Within DFT (PBEsol), AgLiAl2Te4 (I-4) is found to have a formation energy of -0.48 eV per atom. Within OFR2, CoNiAs (Pnma) is found to have a formation energy of -0.21 eV per atom. tetragonal perovskite SrHfO3 (-0.75% uniaxial strain along [110]) was studied in r2SCAN0, where its theoretical minimum vertical band gap equals 6.832 eV. Measurements on SrHfO3 (Pnma) find a band gap of 6.1 eV (film, spectroscopic ellipsometry). Within PET-OMAD-S (machine-learned potential), Ge2Sn4Se5Te (P3m1) is found to have a modulus of rigidity (Hill average) of 16.99 GPa, an E_VRH of 44.84 GPa, a c11 of 76.21 GPa, a c12 of 22.35 GPa, a c13 of 32.98 GPa and a c33 of 48.71 GPa.